Formula & Symmetry & System & measured & Theory & Remark & Atomic volume [Å^3/atom] \\
\hline
cubic perovskite BaTiO3 & - & - & volume 13.61 Å³/atom (diffraction) & PET-OMat-S (machine-learned potential) & - & 13.1 \\
strontium hafnium phosphide (SrHfP2) & No. 166 & at 1 gigapascals & - & SevenNet-l3i5 (machine-learned potential) & - & 22.7 \\
intermetallic TiTaMo4 & No. 38 & under uniaxial strain of +1.6% in the [001] direction & - & PET-OMat-S (machine-learned potential) & - & 16.2 \\
B1 MgTe & - & under uniaxial strain of +1% in the [111] direction & unstrained MgTe (P63mc): volume 32.42 Å³/atom (diffraction) & PET-OMAD-S+D3(BJ) (machine-learned potential) & - & 24.6 \\
cadmium zinc selenide (Cd3ZnSe4) & No. 6 & under uniaxial strain of +0.8% in the [100] direction & - & LDA & - & 26.1 \\
LiBiHf2O6 & C2/m & -1.6% biaxial strain in the (001) plane & - & MACE-MPA-0+D3(BJ) (machine-learned potential) & - & 15.1 \\
TiSiO4 & No. 164 & at 4 gigapascals & - & PBE & - & 19.9 \\
MgHg3Se4 & Pm & - & - & r2SCAN & - & 28.8 \\
LiNbO3-type LiTaO3 & - & - & volume 10.56 Å³/atom (diffraction) & SevenNet-l3i5 (machine-learned potential) & - & 10.9 \\
copper vanadium nickel oxide (Cu4VNi3O8) & No. 166 & - & - & PBE+U & - & 9.8 \\
Ti2Ni2GeSi & No. 11 & -1% equibiaxial strain in (010) & - & PET-OMat-S (machine-learned potential) & - & 13.5 \\
BaB6 & Pm-3m & - & volume 11.11 Å³/atom (diffraction) & PBEsol & - & 11.0 \\
intermetallic TaRu3 & No. 221 & under uniaxial strain of +0.5% in the [110] direction & - & LDA & - & 14.0 \\
Heusler MnCo2Sb & Fm-3m & - & - & PBEsol & - & 13.0 \\
intermetallic AgCu2Sn & No. 216 & at 4 gigapascals & - & PW91 & - & 15.9 \\
Pt2GeSi & No. 31 & - & - & PBE & - & 16.1 \\
BVO4 & No. 82 & at 6 gigapascals & - & r2SCAN & - & 11.1 \\
rock-salt YS & - & - & volume 20.65 Å³/atom (diffraction) & RPBE & - & 21.6 \\
LiLa3In4 & I4mm & - & - & PBE & - & 29.7 \\
intermetallic Nb2Co3Ag & No. 166 & - & - & LDA & doubtful & 13.1 \\
tantalum molybdenum oxide (Ta2Mo2O11) & No. 166 & at 8 gigapascals & - & r²SCAN+D3(BJ)-ATM & - & 13.0 \\
lead titanium tin oxide (Pb3Ti2SnO9) & No. 99 & - & - & PBEsol & - & 12.9 \\
intermetallic AgCuAl & No. 156 & - & - & optB88-vdW & - & 15.4 \\
BaCdF2Cl2 & No. 166 & - & - & PBE+D4 & - & 25.0 \\